First-principles data

## Ba3TaP3O(001) surface in Pnma, #62
r²SCAN+rVV10 results
ionization potential: 3.3 eV

## Tm2Cu2Hg in P4/mbm, #127
DFT (r2SCAN) results
remark: 4f moments left out
largest atomic moment: 0.02 μB
magnetisation: 0.02 T
size of the spin polarisation at Fermi level: 0.00 %

## Hg2WO4 in C2/c, gap: G0W0, wavelength: 589, thickness: 500
r²SCAN with independent particles and G0W0's gap results
spread of the onset of absorption between polarisations: 0.33 eV
absorption coefficient at 589 nm: 0.00 per μm
limiting solar efficiency of a film 500 nm thick: 0.8 %
electronic permittivity by independent particles: 5.15
Abbe number: 15.6

## tetragonal La4Ni3O10
DFT (r2SCAN) results
width of the hyperbolic range of photon energy: 0.53 eV
chroma C*: 12
lightness L*: 49
redness a*: -11
yellowness b*: 4
least plasma energy over polarisations: 0.11 eV

## ordered Ga0.5Al0.5Sb in P-4m2, #115
hybrid DFT (HSE06) results
calculated least direct gap: 1.22 eV
calculated band gap with spin-orbit coupling: 0.84 eV

## K2Al2Sb2O7 in P-3m1, #164
r²SCAN0 results
calculated least direct gap: 5.79 eV
density: 3.69 g/cm³
energy above competing phases: -46 meV/atom

## tetragonal PbTeO3
DFT (r2SCAN) results
volume: 17 Å³/atom
experimental value: PbTeO3 (C2/c): volume 17.79 Å³/atom (diffraction)

## Ti3SnN in Pm-3m, #221
DFT (r2SCAN) results
formation energy: -1.0 eV/atom

## Sr3Ga3Ge2TaO14 in P321, #150
DFT (r2SCAN) results
volume: 14 Å³/atom

## SrPtSn in Pnma, (101) surface
DFT (r2SCAN) results
work function: 2.5 eV

## V in Pm-3n
r²SCAN+rVV10 results
density: 6.31 g/cm³
energy above competing phases: 43 meV/atom
cohesive energy: 4.89 eV/atom
states at Fermi level: 0.76 per eV per atom
experimental value: V (bcc, Im-3m): density 6110 kg/m³ (292 K); V (phase not stated): cohesive energy 515 kJ/mol (standard atomization enthalpy)

## V3Fe in Pm-3n, #223
DFT (r2SCAN) results
ratio of the second-greatest to the greatest of the three principal plasma energies: 1
share of sunlight that a flat surface absorbs: 32 %
transmittance of daylight through a film 10 nm thick: 13 %
plasmonic quality −ε1/ε2 at 633 nm: 0.297
reflectance at 633 nm: 68 %
contrast of the reflectance between polarisations at 633 nm: 0 points

## ordered Mg0.25Hg0.75Te(100) surface in P-43m, #215
r²SCAN+rVV10 results
ionization potential: 5.5 eV

## Ba3LaO4 in C2/m, elements: metals
DFT (r2SCAN) results
energy of the cheapest swap of two unlike atoms: 0.09 eV

## brannerite-type MgV2O6
Meep, on r²SCAN+U with the gap of HSE06 results
wire-grid extinction ratio at 193 nm: 27.2 dB
wire-grid transmittance at 193 nm: 32 %

## Ti6CrCo5 in Cmmm
DFT (r2SCAN) results
formation energy: -0.3 eV/atom

## Ba3V2O7 in I4/mmm
hybrid DFT (HSE06) results
calculated band gap: 2.2 eV

## Pt2GeO6 in Pnnm, #58
DFT (r2SCAN) results
magnetic moment: 0.0 μB/atom

## Hg2BeTe3 in Cc, temperature: 300, mass of: Hg, mass: 9.0
Boltzmann equation in r²SCAN+rVV10, with Hg's mass set to 9 results
mean lattice thermal conductivity at 300 K by the Boltzmann equation in r2SCAN, with one element's mass changed: 2.30 W/(m K)
lattice thermal conductivity in its best direction at 300 K by the Boltzmann equation in r2SCAN, with one element's mass changed: 2.56 W/(m K)
lattice thermal conductivity in its worst direction at 300 K by the Boltzmann equation in r2SCAN, with one element's mass changed: 2.14 W/(m K)
ratio of the best direction's lattice thermal conductivity to the worst's at 300 K by the Boltzmann equation in r2SCAN, with one element's mass changed: 1.20
mean lattice thermal conductivity with one isotope of each element at 300 K by the Boltzmann equation in r2SCAN, with one element's mass changed: 2.33 W/(m K)
mean width of the phonons, as a share of their frequency, at 300 K by the Boltzmann equation in r2SCAN, with one element's mass changed: 7.10 %

## PdCd6 in Cmcm
DFT (r2SCAN) results
formation energy: -0.2 eV/atom

## LiBeAs in P4/nmm, #129
rev-vdW-DF2, from the elastic constants results
longitudinal sound speed of a polycrystal: 5.42 km/s
shear sound speed of a polycrystal: 3.17 km/s
Debye temperature from the elastic constants: 423 K

## HfTiN in Cmmm, #65
anisotropic Eliashberg theory in r²SCAN results
superconducting temperature by anisotropic Eliashberg theory in r2SCAN: 0.7 K

## YZr2Sn(331) surface in Fm-3m, #225
DFT (r2SCAN) results
surface energy: 0.8 J/m2

## AgAlSiSe4 in I-4, #82
hybrid DFT (HSE06) results
calculated band gap: 3.1 eV